{"compound": "wurtzite-stannite Cu₂MgSiSe₄", "method": "DFT (r2SCAN)", "lattice constant a [Å]": 7.954, "lattice constant b [Å]": 6.782, "lattice constant c [Å]": 6.514, "density [g/cm³]": 4.681, "mean distance to the nearest neighbour [Å]": 2.357, "measured": "a = 7.953, b = 6.797, c = 6.507 Å (293 K, diffraction, on the paper's own axes), density = 4.676 g/cm³ (orthorhombic, single crystal, calculated from X-ray cell)"}
{"compound": "ordered TiS₁.₂₅Te₀.₇₅", "space_group": "P3m1", "system": "uniaxially strained by +2.4% along [11-20]", "method": "rVV10", "volume [Å³ per atom]": 23.2}